Calculated properties

[DFT-PBEsol] PtV (Pm-3m, no. 221) (remark: doubtful): mean Fermi speed = 3.133 10⁵ m/s, spin polarization P close to the Fermi level = 43.52 %
[r2SCAN+D3(BJ)] HfTaTiSi6 (P2): formation energy = -0.54 eV atom⁻¹
[TM] CdZn2SeTe2 (P3m1): calculated energy gap = 0.39 eV
[DSH] Na3InP2 (Ibam), -3% biaxial strain in the (001) plane: calculated energy gap = 1.86 eV; vs measured: unstrained Na3InP2 (P21/c): band gap 1.37 eV (powder, UV-Vis reflectance)
[vdW-DF3-opt1] ordered Ba2.5Ca0.5GaO (I4/mmm, no. 139): N(E) within ~0.4 eV of EF = 0.703 states/eV per atom
[DD-r2SCANH] AuRbCs3I2Cl (Pm, no. 6): calculated min. direct gap = 5.442 eV
[SCAN+rVV10] CdBeO2 (I-42d, no. 122), -2% uniaxial strain along [100]: E(ε) − E(0) = 1.816 meV atom⁻¹, uniaxial stress (tension positive) = -2.631 GPa
[hybrid DFT (HSE06)] RuMnYP2 (I-4m2, no. 119): calculated energy gap = 0.00 eV
[hybrid DFT (HSE06)] RbK2LaI6 (R3): calculated min. direct gap = 4.774 eV
[DFT (r2SCAN)] In6P3AsSb2 (P3m1, no. 156), -1.5% uniaxial strain along [1-100], other dimensions held: E(ε) − E(0) = 1.865 meV atom⁻¹, uniaxial stress (tension positive) = -1.437 GPa
[MGGAC] manganese(II) telluride (I-4m2, no. 119): total magnetic moment per atom = 0.00 Bohr magnetons per atom
[r2SCAN+D3(BJ)] ordered TiPtS1.5Se2.5 (Pm, no. 6), +0.75% uniaxial strain along [001]: mean atomic volume = 21.0 A^3/atom